{"compound": "rhombohedral In₇P₅Sb₂", "space_group": "R3m, #160", "method": "r2SCAN", "lattice constant a [Å]": 4.302, "lattice constant c [Å]": 74.13, "density [g/cm³]": 5.039, "mean distance to the nearest neighbour [Å]": 2.592}
{"compound": "trigonal Mo₂STe₃", "space_group": "P3̄m1, #164", "method": "r²SCAN+rVV10", "lattice constant a [Å]": 3.444, "lattice constant c [Å]": 27.57, "density [g/cm³]": 7.116, "mean distance to the nearest neighbour [Å]": 2.623}
{"compound": "trigonal SrNi₂As₂", "space_group": "P3̄m1, #164", "method": "r2SCAN", "lattice constant a [Å]": 3.972, "lattice constant c [Å]": 7.035, "density [g/cm³]": 6.129, "mean distance to the nearest neighbour [Å]": 2.439}
{"compound": "tetragonal In₂Al₂PAs₃", "space_group": "P4̄m2, #115", "system": "+2% biaxial strain in the (110) plane", "method": "HSE06", "lattice constant a [Å]": 4.128, "lattice constant c [Å]": 11.92, "density [g/cm³]": 4.412, "mean distance to the nearest neighbour [Å]": 2.518, "shortest distance from P to its first shell of neighbours [Å]": 2.564, "longest distance from P to its first shell of neighbours [Å]": 2.564}
{"compound": "SiSSe", "space_group": "C2/m", "lab value": "SiSSe (phase not stated): density = 2.63 g/cm³ (orthorhombic, shock-synthesised)", "method": "r²SCAN+D3(BJ)", "lattice constant a [Å]": 11.29, "lattice constant b [Å]": 5.674, "lattice constant c [Å]": 5.643, "density [g/cm³]": 2.945, "mean distance to the nearest neighbour [Å]": 2.181, "β of the conventional cell [°]": 119.8}
{"compound": "triclinic In₂Se₅S", "space_group": "P1, #1", "method": "r²SCAN+D3(BJ)", "lattice constant a [Å]": 4.037, "lattice constant b [Å]": 6.896, "lattice constant c [Å]": 8.910, "density [g/cm³]": 4.862, "mean distance to the nearest neighbour [Å]": 2.431, "shortest distance from In to its first shell of neighbours [Å]": 2.479}
{"compound": "tetragonal Hf₃SnO₈", "space_group": "I4̄2m, #121", "system": "+2.4% biaxial strain in the (001) plane", "method": "r2SCAN", "lattice constant a [Å]": 5.187, "lattice constant c [Å]": 10.36, "density [g/cm³]": 9.323, "mean distance to the nearest neighbour [Å]": 2.055, "shortest distance from Hf to its first shell of neighbours [Å]": 2.088, "strain normal to the (001) plane [%]": -1.280}
{"compound": "tetragonal PtNiSi", "space_group": "P4/nmm, #129", "method": "r2SCAN", "lattice constant a [Å]": 3.555, "lattice constant c [Å]": 6.002, "density [g/cm³]": 12.34, "mean distance to the nearest neighbour [Å]": 2.321, "mean distance from Ni to its 12 nearest neighbours [Å]": 2.542}
{"compound": "Hf2ZrS4Se2", "space_group": "Cm", "method": "r²SCAN+D3(BJ)", "lattice constant a [Å]": 6.379, "lattice constant b [Å]": 11.04, "lattice constant c [Å]": 6.001, "density [g/cm³]": 5.770, "mean distance to the nearest neighbour [Å]": 2.568, "β of the conventional cell [°]": 90.05}
{"compound": "monoclinic LaYGaGe", "space_group": "C2, #5", "method": "r2SCAN", "lattice constant a [Å]": 4.453, "lattice constant b [Å]": 11.21, "lattice constant c [Å]": 4.083, "density [g/cm³]": 6.035, "mean distance to the nearest neighbour [Å]": 2.870, "mean distance from Ga to its 2 nearest neighbours [Å]": 2.634}
{"compound": "1T-platinum diselenide", "system": "+0.5% uniaxial strain along [11-20]", "lab value": "unstrained PtSe2 (1T, P-3m1): a = 3.728, c = 5.081 Å; unstrained PtSe2 (P-3m1): density = 9.53 g/cm³", "method": "r²SCAN+D3(BJ)", "lattice constant a [Å]": 3.731, "lattice constant c [Å]": 5.202, "density [g/cm³]": 9.318, "mean distance to the nearest neighbour [Å]": 2.512, "shortest distance from Pt to its first shell of neighbours [Å]": 2.512, "longest distance from Pt to its first shell of neighbours [Å]": 2.516}
{"compound": "tetragonal VRu₂Zn", "space_group": "P4/mmm, #123", "method": "r2SCAN", "lattice constant a [Å]": 2.988, "lattice constant c [Å]": 5.956, "density [g/cm³]": 9.941, "mean distance to the nearest neighbour [Å]": 2.572, "shortest distance from Zn to its first shell of neighbours [Å]": 2.612, "longest distance from Zn to its first shell of neighbours [Å]": 2.612}
{"compound": "Sr2PtZn", "space_group": "R3m", "method": "r2SCAN", "lattice constant a [Å]": 4.415, "lattice constant c [Å]": 23.58, "density [g/cm³]": 5.452, "mean distance to the nearest neighbour [Å]": 2.890}
{"compound": "trigonal Hf₂ZrSnSe₈", "space_group": "P3m1, #156", "method": "r²SCAN+D3(BJ)", "lattice constant a [Å]": 3.778, "lattice constant c [Å]": 24.84, "density [g/cm³]": 6.483, "mean distance to the nearest neighbour [Å]": 2.683}
{"compound": "monoclinic CdZn₃S₃Te", "space_group": "Cm, #8", "system": "-1.5% uniaxial strain along [100]", "method": "HSE06", "lattice constant a [Å]": 14.82, "lattice constant b [Å]": 4.022, "lattice constant c [Å]": 6.996, "density [g/cm³]": 4.746, "mean distance to the nearest neighbour [Å]": 2.433, "shortest distance from Te to its first shell of neighbours [Å]": 2.578}
{"compound": "tetragonal HfV₃P₂", "space_group": "I4mm, #107", "system": "+0.75% biaxial strain in the (110) plane", "method": "r2SCAN", "lattice constant a [Å]": 3.559, "lattice constant c [Å]": 13.37, "density [g/cm³]": 7.712, "mean distance to the nearest neighbour [Å]": 2.509, "shortest distance from Hf to its first shell of neighbours [Å]": 2.528, "longest distance from Hf to its first shell of neighbours [Å]": 2.609}
{"compound": "4H(a)-tantalum diselenide", "system": "-2% biaxial strain in the (0001) plane", "lab value": "unstrained TaSe2 (4Ha, P-6m2): a = 3.436 Å, density = 8.665 g/cm³", "method": "r²SCAN+D3(BJ)", "lattice constant a [Å]": 3.379, "lattice constant c [Å]": 25.84, "density [g/cm³]": 8.810, "mean distance to the nearest neighbour [Å]": 2.575, "shortest distance from Se to its first shell of neighbours [Å]": 2.573, "longest distance from Se to its first shell of neighbours [Å]": 2.577}
{"compound": "tetragonal SrCu₂O₂", "space_group": "I4₁/amd, #141", "system": "+1% uniaxial strain along [001]", "lab value": "unstrained SrCu2O2 (I41/amd): a = 5.48, c = 9.82 Å, density = 5.51 g/cm³ (single crystal, direct density measurement)", "method": "r2SCAN", "lattice constant a [Å]": 5.432, "lattice constant c [Å]": 9.893, "density [g/cm³]": 5.613, "mean distance to the nearest neighbour [Å]": 1.964, "shortest distance from Sr to its first shell of neighbours [Å]": 2.473, "longest distance from Sr to its first shell of neighbours [Å]": 2.716}
{"compound": "hexagonal MoAlB₄", "space_group": "P6/mmm, #191", "method": "r2SCAN", "lattice constant a [Å]": 2.969, "lattice constant c [Å]": 6.744, "density [g/cm³]": 5.358, "mean distance to the nearest neighbour [Å]": 1.945}
{"compound": "TiSn2Se6", "space_group": "C2/m", "system": "-2% biaxial strain in the (001) plane", "method": "r²SCAN+rVV10", "lattice constant a [Å]": 13.59, "lattice constant b [Å]": 3.666, "lattice constant c [Å]": 9.200, "density [g/cm³]": 5.707, "mean distance to the nearest neighbour [Å]": 2.623, "shortest distance from Sn to its first shell of neighbours [Å]": 2.663}
{"compound": "monoclinic Mg₄ZnCdS₆", "space_group": "C2/m, #12", "system": "at 15 GPa", "method": "r2SCAN", "lattice constant a [Å]": 18.32, "lattice constant b [Å]": 3.533, "lattice constant c [Å]": 6.132, "density [g/cm³]": 4.149, "mean distance to the nearest neighbour [Å]": 2.482, "shortest distance from Zn to its first shell of neighbours [Å]": 2.469}
{"compound": "BaAu2GeTe4", "space_group": "I222", "method": "r2SCAN", "lattice constant a [Å]": 7.246, "lattice constant b [Å]": 8.487, "lattice constant c [Å]": 8.887, "density [g/cm³]": 6.771, "mean distance to the nearest neighbour [Å]": 2.740}
{"compound": "trigonal SrRu₂O₆", "space_group": "P3̄1m, #162", "lab value": "a = 5.207, c = 5.222 Å (7.5 K, neutron powder diffraction)", "method": "r2SCAN", "lattice constant a [Å]": 5.258, "lattice constant c [Å]": 5.107, "density [g/cm³]": 5.239, "mean distance to the nearest neighbour [Å]": 1.996, "shortest distance from Sr to its first shell of neighbours [Å]": 2.535, "longest distance from Sr to its first shell of neighbours [Å]": 2.535}
{"compound": "trigonal AlB₂N₃", "space_group": "P3m1, #156", "method": "r2SCAN", "lattice constant a [Å]": 2.752, "lattice constant c [Å]": 6.763, "density [g/cm³]": 3.392, "mean distance to the nearest neighbour [Å]": 1.593, "shortest distance from N to its first shell of neighbours [Å]": 1.522}